We ran HSE06+D3 on hexagonal W2TeSe3 [P-6m2] and found that its calculated minimum direct band gap is 1.46 eV, its calculated Eg (with SOC) is 0.94 eV, its volumetric mass density is 10.18 g/cm³ and its energy above the lowest-energy combination of other phases is 24 meV/atom.

We ran optB86b-vdW on hexagonal HfS2 [P63/mmc] and found that its calculated minimum direct band gap is 0.92 eV.

When orthorhombic In4Te2S [P21212] is calculated with hybrid DFT (HSE06), the calculated minimum direct band gap is 0.77 eV.

Measurements on MgSiAs2 (I-42d) find a band gap of 1.83 eV. When orthorhombic MgSiAs2 [Pna21] is calculated with hybrid DFT (HSE06), the calculated minimum direct band gap is 2.30 eV.

As measured, Hg2Ta2O7 (Fd-3m) has a band gap of 1.8 eV. When Hg2Ta2O7 [Fd-3m] is calculated with hybrid DFT (HSE06), the calculated minimum direct band gap is 2.68 eV, the calculated Eg (with SOC) is 2.00 eV, the volumetric mass density is 10.12 g/cm³ and the energy above the lowest-energy combination of other phases is -16 meV/atom.

When rhombohedral Ga5Al3Se12 [R3m] is calculated with r2SCAN+rVV10, the calculated minimum direct band gap is 1.44 eV.

When monoclinic Mo2O3(PO4)2 [Cm] is calculated with r2SCAN+U, the calculated minimum direct band gap is 2.02 eV and the calculated Eg (with SOC) is 1.99 eV.

When Ge (diamond, Fd-3m) is measured, the density is 5.32 g/cm³ (298 K). We ran hybrid DFT (HSE06) on type-II clathrate Ge [Fd-3m] (no spin) and found that its calculated minimum direct band gap is 1.40 eV and its volumetric mass density is 4.60 g/cm³.

When trigonal MgZn2As2 [P-3m1] is calculated with hybrid DFT (HSE06), the calculated minimum direct band gap is 1.60 eV.

When monoclinic Sn2Ta2O7 [P21] is calculated with hybrid DFT (HSE06), the calculated minimum direct band gap is 3.37 eV.

When orthorhombic K2AgGaAs2 [Ibam] is calculated with r2SCAN+rVV10, the calculated minimum direct band gap is 0.89 eV.

We ran hybrid DFT (HSE06) on SrSe3 [Pca21] and found that its calculated minimum direct band gap is 1.28 eV.